DFT results

[MACE-MPA-0 (machine-learned potential)] SrB2S4 (R-3, #148): volume = 23 Å³/atom [measured: volume = 21.93 Å³/atom (diffraction)]
[PET-OMat-S (machine-learned potential)] ZrTiCo2 (P4_2/mmc, #131): bulk modulus = 129 GPa